Calculated properties

Experiment gives TiSO5 (Pnma) a = 10.953, b = 5.152, c = 6.426 Å (298 K, diffraction, on the paper's own axes). Experiment gives unstrained TiSO5 (phase not stated) a density of 2.96 g/cm³. At the PBE level, TiSO5 (space group Pnma) (-0.8% biaxial strain in the (100) plane) shows a unit cell dimension a of 11.26 Å, a lattice constant b of 5.262 Å, a c-axis lattice parameter of 6.596 Å, a mass per unit volume of 2.718 g cm⁻³, a mean nearest-neighbour (NN) spacing of 1.566 Å and a minimum distance from S to its nearest neighbors of 1.468 Å.